According to DFT (PBEsol), CsCNS [#62] (+1% biaxial strain parallel to (001)) has an energy relative to the unstrained structure of 0.184 meV per atom and a mean in-plane stress σ∥ (positive = tensile) of 0.192 GPa.

At the AM05 level, L10 titanium aluminide shows a formation energy from the elements of -0.42 eV atom⁻¹. When it is measured, the formation enthalpy is -72.7 kJ/mol.

At the PET-OMat-S (machine-learned potential) level, HfIrSi [#189] shows a second-order elastic constant C44 of 103.8 GPa, a VRH Poisson's ratio of 0.289, an isotropic aggregate VP of 4.986 km s⁻¹, a polycrystalline shear wave velocity of 2.716 km s⁻¹ and a Debye temperature from elastic constants of 359.1 K. In experiments on HfIrSi (orthorhombic Co2Si-type, Pnma), the Debye temperature is 323 K (ceramic, calorimetric, low-temperature heat capacity).

At the MACE-MPA-0+D3(BJ) (machine-learned potential) level, ordered W0.25Mo0.75S2 [#44] (+1.2% biaxial strain parallel to (010)) shows an average volume per atom of 18.2 Å³ per atom.

According to DFT (PBEsol), Fe5Co4Pt [#123] has an average volume per atom of 11.5 Å³ per atom.

At the vdW-DF level, ZrReS4 [#187] shows a formation energy from the elements of -1.07 eV atom⁻¹.

At the r2SCAN+rVV10 level, ScBN2 [P-6m2] shows an avg. Fermi velocity vF of 2.108 10⁵ m/s.

According to r2SCAN+rVV10, lithium iron(II) chloride [#65] has a maximum local spin moment of 3.524 μ_B.

At the HSE06@PBE level, alpha-lithium metaborate shows a theoretical E_gap of 7.45 eV. In the lab, LiBO2 (P21/c) shows an optical gap of 7.56 eV (vacuum-UV transmission cutoff).

At the DFT (PBE) level, HfWTi2Si4 [#6] (+0.8% uniaxial deformation along [100]) shows a density of states within about 0.2 eV of the Fermi energy of 0.530 states/eV per atom.

According to DFT (PBEsol), Bi-IV [Cmce] has an average volume per atom of 30.7 Å³ per atom. In experiments on Bi (R-3m), the volume is 35.39 Å³/atom (diffraction).

According to LAK, Sc4AlN5 [C2/m] (remark: doubtful: it includes the strain energy of another functional's geometry) has a formation energy from the elements of -1.87 eV atom⁻¹.

According to PBE+D3(BJ), ScSbSeTe2 [#160] (-1% biaxial strain parallel to (0001)) has an energy relative to the unstrained structure of 1.560 meV per atom and a mean in-plane stress σ∥ (positive = tensile) of -0.885 GPa.

At the rSCAN level, HfTiB2 [Pmc21] (+1% uniaxial strain along [100]) shows a density of states within about 0.2 eV of the Fermi energy of 0.446 states/eV per atom.

At the AM05 level, CoNi4Cu5 [P-6m2] (+3% biaxial strain in the (0001) plane) shows a density of states within about 0.2 eV of the Fermi energy of 0.994 states/eV per atom, a spin polarisation near the Fermi level of -28.76 % and a maximum local spin moment of 1.631 μ_B.

According to HSE06@PBE, Hf2GeSiO8 [#82] (+2% biaxial strain parallel to (100)) has a theoretical smallest direct gap of 6.308 eV.